Simulation summary

Within HSEsol, Ag2MoBr6 (R-3) (+1% uniaxial strain along [11-20]) is found to have a net magnetic moment μ of 0.22 Bohr magnetons per atom.

Within PET-OMat-S (machine-learned potential), Fe7Mn (Pmmm) is found to have an atomic volume of 11.3 Å³ per atom.

Hf2TiRu (P4/mmm) was studied in DFT (r2SCAN), where its elastic modulus C13 equals 103.1 GPa, its elastic modulus C33 equals 191.1 GPa, its elastic modulus C44 equals 72.88 GPa, its ν (Hill average) equals 0.298, its longitudinal acoustic velocity (polycrystalline average) equals 4.505 km s⁻¹ and its shear sound speed (polycrystalline) equals 2.417 km s⁻¹.

Within HSE12, La4Li4SiGe3 (C2) (on the lattice of La4Zn4SiGe3) is found to have a density of states within about 0.4 eV of the Fermi energy of 0.610 states/eV per atom.

Within HISS, CH4N2Se (Pmc2_1) is found to have an electron effective mass m* of 1.60 m0.

Within PET-OMAD-S (machine-learned potential), Sc6GaSi (P-6m2) is found to have a wavenumber of the lowest-lying optical phonon at the Brillouin zone centre (negative if imaginary) of 91.75 cm-1.

Within SevenNet-l3i5+D3(BJ) (machine-learned potential), C24H15BiF6O8S8 (P-1) (remark: without LO-TO splitting) is found to have a highest-frequency Γ mode without LO–TO splitting of 3171 cm-1.

Ta2MoCo9 (R3m) was studied in MACE-MPA-0 (machine-learned potential), where its elastic modulus C44 equals 94.06 GPa, its ν (Hill average) equals 0.298, its longitudinal acoustic velocity (polycrystalline average) equals 5.745 km s⁻¹, its shear sound speed (polycrystalline) equals 3.083 km s⁻¹ and its θ_D from the mean sound velocity equals 448.1 K.

Within DFT (r2SCAN), V8Co (I4/mmm) is found to have a lattice parameter a of 8.792 Å, a unit cell dimension c of 2.984 Å, a crystal density of 6.717 g/cm³ and an average distance from each atom to its closest neighbor of 2.537 Å.

Within DFT (r2SCAN), OsSn2 (I4/mcm) (+3% uniaxial strain along [100]) (remark: doubtful: the cell's symmetry or starting geometry may have kept it from a lower structure) is found to have a unit cell dimension c of 5.672 Å, an average distance from each atom to its closest neighbor of 2.816 Å, a shortest Os nearest-neighbour distance of 2.816 Å, a longest Os bond length in the first coordination shell of 2.844 Å and an average lateral strain of -0.816 %.

Within SevenNet-0 (machine-learned potential), Ti4O5 (I4/m) (-1% biaxial strain in the (001) plane) is found to have a strain energy E_s of 1.914 meV/atom and a mean in-plane stress (negative in compression) of -2.911 GPa.

Within WC, molybdic anhydride (Cmcm) (-1.6% biaxial strain in the (100) plane) (remark: doubtful: the gap is so narrow that the bands may be crossed or inverted) is found to have a theoretical minimum direct band gap of 0.885 eV. Experimentally, MoO3 (orthorhombic alpha-MoO3, Pnma) has a smallest direct gap of 3.2 eV (nanostructure, diffuse reflectance spectroscopy).

CaMgAg2Au3 (C2) was studied in DFT-LDA (remark: doubtful), where its density of states within about 0.2 eV of the Fermi energy equals 0.348 states/eV per atom.

CuAlF4 (P-43m) (at 2 GPa) was studied in B3LYP, where its theoretical bandgap energy equals 2.56 eV.

Within AM05, La3Cu2Zn4 (C2/m) (+3.6% shear strain between [100] and [010]) is found to have a density of states within about 0.2 eV of the Fermi energy of 0.839 states/eV per atom.

Rb4TeSSe4 (Cm) was studied in hybrid DFT (HSE06), where its shortest Te nearest-neighbour distance equals 2.541 Å and its longest Te bond length in the first coordination shell equals 2.541 Å.

Within mBEEF, CS14 (R-3m) (at 6 GPa) (remark: doubtful) is found to have an electron effective mass m* of 1.85 m0.

C10H10Br2N2 (P-1) (at 2 GPa) was studied in rVV10, where its lattice parameter a equals 6.469 Å, its unit-cell parameter b equals 6.836 Å, its unit cell dimension c equals 6.846 Å, its crystal density equals 2.123 g/cm³, its average distance from each atom to its closest neighbor equals 1.197 Å and its shortest C nearest-neighbour distance equals 1.084 Å. In the lab, C10H10Br2N2 (P-1) shows a = 4.897, b = 7.654, c = 7.971 Å (single crystal, 293 K, single-crystal X-ray diffraction, on the paper's own axes).

Ni2CuSn (Fm-3m) (-1% biaxial strain in the (111) plane) was studied in DFT (r2SCAN), where its atomic volume equals 12.8 Å³ per atom. In experiments on unstrained Ni2CuSn (Fm-3m), the volume is 13.05 Å³/atom (diffraction).

Fe3Pd (Immm) was studied in MACE-MPA-0 (machine-learned potential) (remark: without LO-TO splitting), where its highest-frequency Γ mode without LO–TO splitting equals 243 cm-1.

Hf2ZrSiO8 (Cmm2) was studied in mBJ, where its harmonic mean of the directional hole effective masses equals 2.634 m0.

Hf3ZrSb4O2 (Amm2) was studied in hybrid DFT (HSE06), where its density of states within about 0.2 eV of the Fermi energy equals 0.114 states/eV per atom.

Cs2MnF4 (Fmmm) was studied in DFT-LDA (remark: doubtful: it includes the strain energy of another functional's geometry), where its heat of formation equals -2.79 eV atom⁻¹.

Within WC, TcCuF6 (R-3) is found to have an atomic volume of 12.3 Å³ per atom.

Within hybrid DFT (HSE06), C5FeS5 (C2/c) (remark: doubtful: it includes the strain energy of another functional's geometry) is found to have a heat of formation of 0.82 eV atom⁻¹.

Mo3Ag (Pm-3n) was studied in PET-OMAD-S (machine-learned potential), where its bulk modulus K equals 238 GPa.

Within PBEsol+DMFT, Ti2Co5NiAl4 (I4/mmm) (+0.5% uniaxial strain along [001]) is found to have a maximum PM-phase persistent d-shell moment of 0.309 μ_B, a largest equal-time local magnetic moment of any d shell of 1.590 μ_B and a mass enhancement factor of 1.482.

Within hybrid DFT (HSE06), UGeS (I4/mmm) (remark: doubtful) is found to have a bulk modulus K of 110 GPa.

TiAg (Pm-3m) was studied in RPA@PBEsol (remark: doubtful: it includes the strain energy of another functional's geometry), where its heat of formation equals 0.13 eV atom⁻¹. Measurements on TiAg (P4/nmm) find a formation enthalpy of -3.199 kJ/mol (powder, direct synthesis calorimetry).

Within DFT (PBEsol), Li4Cu3 (I4/mmm) (remark: without LO-TO splitting) is found to have a highest-frequency Γ mode without LO–TO splitting of 365 cm-1.

Ca5MnSe6 (C2/m) was studied in DFT (PBEsol), where its net magnetic moment μ equals 0.42 Bohr magnetons per atom.

TbPtC2 (Amm2) (-1% uniaxial strain along [100]) was studied in PET-OMat-S (machine-learned potential), where its strain energy E_s equals 0.705 meV/atom and its stress along the uniaxial loading direction (positive for tension) equals -1.601 GPa.